First-principles data

r²SCAN run on Au2CoO5 (C2, No. 5) finished: enthalpy of formation = -0.3 eV/atom
r²SCAN run on NiCoSb2 (P-3m1, No. 164) finished: mass density = 8.89 g/cm3, energy above the convex hull of competing phases = 38 meV atom⁻¹, cohesive energy E_c = 3.73 eV/atom, DOS at the Fermi level = 0.47 per eV per atom
r²SCANh run on BaSrO2 (R-3m) finished: magnetic moment = 0.0 Bohr magnetons per atom
r²SCAN run on MgPbO3 (R-3, No. 148), (0001) surface finished: specific surface energy = 1.1 J/m2
r²SCAN run on CoGa2Al6 (P-62m), interstitial N finished: binding energy E_b of one inserted N atom = 0.45 eV, excess volume of the cell with one added N atom over the pristine cell = 13.5 Å^3, net cell magnetic moment change ΔM for one added N atom = 0.00 μ_B
r²SCAN run on Sr4Hg3Sb (I4/mmm), (100) surface finished: specific surface energy = 0.6 J/m2
r²SCAN+U run on CoBa2O4 (Pnma, No. 62) finished: largest atomic magnetic moment = 2.94 μ_B, magnetisation μ_0M = 0.00 T, FM stabilisation energy against the most favourable competing order = -15 meV per magnetic atom; vs experiment: CoBa2O4 (P21/c): ordered moment = 2.69 μB (for Co, at 5 K, by neutron diffraction, on a single crystal)
PBE0 run on Ba4CaCuSi8B4O28 (Fmm2) (remark: the magnetic order is undecided) finished: magnetic moment = 0.0 Bohr magnetons per atom
an optimally tuned hybrid run on α-phosphorus sesquisulfide finished: calculated band gap = 4.1 eV
r²SCAN run on Ga5Rh2 (C2/c, No. 15), (20-1) surface finished: specific surface energy = 1.0 J/m2
r²SCAN+U run on NiSiO3 (C2/c), neutral O vacancy, O-rich finished: defect formation enthalpy ΔH_f = 5.6 eV
r²SCAN run on yttrium sesquitelluride (Y2Te3) (Fddd, No. 70) finished: enthalpy of formation = -1.7 eV/atom
r²SCAN run on BaMo3O10 (P21/c) finished: magnetic moment = 0.0 Bohr magnetons per atom
r²SCAN+rVV10 run on InAc2Te (Cmcm, No. 63) finished: atomic volume = 37 Å³ per atom
r²SCAN run on Lu8Y7AlO32 (Cm, No. 8) finished: mass density = 7.24 g/cm3, energy above the convex hull of competing phases = 61 meV atom⁻¹, cohesive energy E_c = 6.43 eV/atom
r²SCAN+rVV10 run on AlGaBaS4 (Fddd, No. 70) finished: modulus of rigidity = 21 GPa, Young's modulus E = 55 GPa